DFT results

Calculations on hafnon (HfSiO$_4$) with r2SCAN yield a shear modulus of 114 GPa and a Young's modulus of 296 GPa. Experimentally, it has a Young's modulus of 297 GPa (powder, nanoindentation). Calculations on cubic Ru4 Si3 Zn1 in Im-3m, no. 229 with r2SCAN yield a shear modulus of 131 GPa and a Young's modulus of 338 GPa. Calculations on cubic Al3 Nd3 O12 Sc2 in Ia-3d, no. 230 with r2SCAN yield a shear modulus of 89 GPa and a Young's modulus of 226 GPa. Calculations on orthorhombic Ca1 O6 Pb1 Zr2 in Pmc2$_1$, no. 26 with r2SCAN yield a shear modulus of 75 GPa and a Young's modulus of 186 GPa. Calculations on monoclinic Al1 Li1 S4 Si1 in Pc, no. 7 with r2SCAN+rVV10 yield a shear modulus of 22 GPa and a Young's modulus of 54 GPa. With r2SCAN, we obtain for rhombohedral Be1 Cu2 Sr1 in R-3m, no. 166 a shear modulus of 23 GPa and a Young's modulus of 61 GPa. Calculations on trigonal Be13 Cu2 Te14 in P3m1, no. 156 with r2SCAN+rVV10 yield a shear modulus of 40 GPa and a Young's modulus of 98 GPa. With r2SCAN+rVV10, we obtain for CuAu-type NaBi a shear modulus of 17 GPa and a Young's modulus of 43 GPa. Calculations on monoclinic Al1 In1 Mg1 O8 Zn4 in P2$_1$/c, no. 14 with r2SCAN yield a shear modulus of 56 GPa and a Young's modulus of 149 GPa. Calculations on rhombohedral Ga1 Ge1 Te3 in R3m, no. 160 with r2SCAN+D4 yield a shear modulus of 7 GPa and a Young's modulus of 18 GPa. With r2SCAN, we obtain for hexagonal B1 O3 P1 Sr3 in P6$_3$/mmc, no. 194 a shear modulus of 41 GPa and a Young's modulus of 101 GPa. With r2SCAN, we obtain for orthorhombic Cs2 O4 W1 in Pnma, no. 62 a shear modulus of 6 GPa and a Young's modulus of 17 GPa. Calculations on trigonal I1 Mg1 Sb1 Zn1 in P-3m1, no. 164 with r2SCAN yield a shear modulus of 10 GPa and a Young's modulus of 26 GPa. Calculations on trigonal Ba1 Cu4 Pr3 in P3m1, no. 156 with r2SCAN+rVV10 yield a shear modulus of 10 GPa and a Young's modulus of 29 GPa. With r2SCAN, we obtain for GdAuTi2O6 in Pmc21 a shear modulus of 55 GPa and a Young's modulus of 146 GPa. With r2SCAN, we obtain for orthorhombic Nb1 Ni1 Os1 in Pnma, no. 62 a shear modulus of 101 GPa and a Young's modulus of 267 GPa. Calculations on rhombohedral C7 Mo4 Ti3 in R3m, no. 160 with r2SCAN yield a shear modulus of 228 GPa and a Young's modulus of 553 GPa. With r2SCAN, we obtain for trigonal Mg6 N4 O5 Ti3 in P-3m1, no. 164 a shear modulus of 154 GPa and a Young's modulus of 368 GPa. With r2SCAN, we obtain for rhombohedral C2 Mg1 Ta1 in R-3m, no. 166 a shear modulus of 115 GPa and a Young's modulus of 288 GPa. With r2SCAN+rVV10, we obtain for rhombohedral Ga1 Ni3 Te2 in R3m, no. 160 a shear modulus of 24 GPa and a Young's modulus of 63 GPa. With r2SCAN+rVV10, we obtain for monoclinic I3 Nb1 Te1 in P2/c, no. 13 a shear modulus of 6 GPa and a Young's modulus of 16 GPa. Calculations on Nb4WBe2Si in I4/mcm with r2SCAN yield a shear modulus of 122 GPa and a Young's modulus of 304 GPa. With r2SCAN, we obtain for cubic K2 O6 Sb1 Ta1 in Fm-3m, no. 225 a shear modulus of 132 GPa and a Young's modulus of 322 GPa. With r2SCAN, we obtain for cubic I1 In1 in Fm-3m, no. 225 a shear modulus of 6 GPa and a Young's modulus of 16 GPa.